Within DFT (r2SCAN), VNiRhIr [Pmmm] is found to have an electric field gradient Vzz at Ir of 11.0 ×10²¹ V/m² and an EFG asymmetry (Ir) of 0.48.
Vac(O) migration in CdI2-type NiO₂ (ion charge: -2, path: the easiest that leads in all three directions) was studied in r2SCAN+U+rVV10 on a learned potential's paths, where its migration energy for three-dimensional diffusion equals 2.60 eV.
Within r2SCAN+SOC, CaCoCuGe2 [I-4m2] is found to have an orbital magnetic moment of cobalt with spins along [1 1̄ 0] of 0.086 μ_B.
Within revTPSS, SbSBr [Pnma] is found to have a unit-cell parameter a of 8.280 angstrom, a b lattice parameter of 3.940 angstrom and a c of 10.196 angstrom. Measurements on it find a = 8.178, b = 3.934, c = 9.7 Å (diffraction, on the paper's own axes).
Within r2SCAN+SOC, CrCo2Pd6 [Fmmm] is found to have a magnetocrystalline anisotropy energy per unit volume of 0.86 MJ/m³ and a magnetocrystalline anisotropy (MCA) of 0.23 meV per magnetic atom.
SmRuGe [P4/nmm] was studied in DFT (r2SCAN), where its lowest plasmon energy equals 15.42 eV and its hyperbolic window width equals 0.00 eV.
Within r2SCAN with HSE06 band edges, fluorine on the oxygen site in Nb₂O₅ [P1] (Wyckoff 1a (0.86, 0.31, 0.41), at the chemical potential limit that most favors the defect) (remark: further charges may be stable) is found to have an E_form at the VBM (q = +1) of -2.42 eV and an E_form at the VBM (q = 0) of 0.25 eV.
Within DFT (r2SCAN), K2Zn2Si8O19 [C2] is found to have a square root of the per-axis mean-square displacement (MSD) of K at 298 K of 0.131 angstrom, a square root of the per-axis mean-square displacement (MSD) of Zn at 298 K of 0.089 angstrom, a square root of the per-axis mean-square displacement (MSD) of Si at 298 K of 0.079 angstrom and a square root of the per-axis mean-square displacement (MSD) of O at 298 K of 0.116 angstrom.
Within r2SCAN+rVV10, Ba₂SrGa [Cmcm] is found to have a Sr quadrupolar coupling constant CQ (absolute value) of 49.8 MHz, a highest Sr NQR frequency of 8.30 MHz, an electric field gradient Vzz at Ga of 5.79 ×10²¹ V/m², an EFG asymmetry (Ga) of 0.66, a Ga quadrupolar coupling constant CQ (absolute value) of 23.9 MHz and a highest Ga NQR frequency of 12.8 MHz.
Within r2SCAN+rVV10, Li3NpCl8 [R-3m] is found to have a net spin moment of 0.17 μB per atom.
Within DFT (r2SCAN), TcBe22 [Fd-3m] is found to have a lowest plasmon energy of 19.78 eV.
Within HSE06+SOC, hole transport in Ba(BrO₃)₂·H₂O [C2/c] (remark: The holes are so heavy that they may hop rather than move in bands, which the calculation assumes) is found to have an absolute Seebeck coefficient S(T = 900 K) at doping level N = 1e+18 cm⁻³ of 834 uV/K, an absolute Seebeck coefficient S(T = 900 K) at doping level N = 1e+19 cm⁻³ of 636 uV/K, an absolute Seebeck coefficient S(T = 900 K) at doping level N = 1e+20 cm⁻³ of 437 uV/K and an absolute Seebeck coefficient S(T = 900 K) at doping level N = 1e+21 cm⁻³ of 237 uV/K.
Within HSE06+SOC, the Al₀.₃₇₅Ga₀.₆₂₅N/In₀.₂₅Al₀.₇₅N heterojunction, pseudomorphic on GaN(0001) (remark: this method failed a lab check: barrier for holes) is found to have a hole barrier from Al₀.₃₇₅Ga₀.₆₂₅N into In₀.₂₅Al₀.₇₅N of 0.055 eV.
Hf₂CoRh [P4/mmm] was studied in r2SCAN+SOC, where its magnetocrystalline anisotropy energy per unit volume equals -0.62 MJ/m³ and its magnetocrystalline anisotropy (MCA) equals -0.26 meV per magnetic atom.
Within DFT (r2SCAN), KHgP₃O₉ [P2₁2₁2₁] is found to have an electric field gradient Vzz at Hg of 15.9 ×10²¹ V/m², an EFG asymmetry (Hg) of 0.25, a Hg quadrupolar coupling constant CQ (absolute value) of 149 MHz and a highest Hg NQR frequency of 75.4 MHz.
Within r2SCAN+rVV10 shifted to the HSE06 gap, RbOsOCl₄ [C2/m] is found to have a direct absorption coefficient at 589 nm of 0.14 per μm.
Mn₂SnS₆ [C2/m] was studied in r2SCAN+SOC, where its magnetocrystalline anisotropy energy per unit volume equals 0.0069 MJ/m³ and its magnetocrystalline anisotropy (MCA) equals 0.0039 meV per magnetic atom.
Au-197 Moessbauer spectrometry of Ti₆AuC₄ [Cmcm] was studied in DFT (r2SCAN), where its QS(Au) equals 2.81 mm/s, its electric field gradient Vzz at Au equals 24.9 ×10²¹ V/m² and its EFG asymmetry (Au) equals 0.62.
Within r2SCAN+SOC, TiFeNiRh [Pmmm] is found to have a m_orb(Rh) for M ∥ b of 0.022 μ_B.
Within DFT (r2SCAN), Au-197 Moessbauer spectrometry of CaMg₂Au₂Zn₂ [R3̄m] is found to have a QS(Au) of 2.25 mm/s, an electric field gradient Vzz at Au of 21.2 ×10²¹ V/m² and an EFG asymmetry (Au) of 0.00.
Cu₂CdSnSe₂S₂ [Fmm2] was studied in DFT (r2SCAN), where its √⟨u_a²⟩ of S at 298 K equals 0.108 angstrom, its u_rms(S) along b at 298 K equals 0.104 angstrom and its r.m.s. amplitude of thermal vibration of S along the c-axis at T = 298 K equals 0.105 angstrom.
The 193Ir Mössbauer spectrum of Y2IrGa3 [Cm] was studied in DFT (r2SCAN), where its QS(Ir) equals 1.38 mm/s, its electric field gradient Vzz at Ir equals 8.63 ×10²¹ V/m² and its EFG asymmetry (Ir) equals 0.48.
Within DFT (r2SCAN), Au-197 Moessbauer spectrometry of Ca₃PtAu [P2₁/c] is found to have a QS(Au) of -1.11 mm/s, an electric field gradient Vzz at Au of -10.3 ×10²¹ V/m² and an EFG asymmetry (Au) of 0.29.
a Ti₂Cu₃ contact on AlGaSb₂(001) was studied in DFT (r2SCAN), where its interfacial energy σ equals 0.33 J m-2.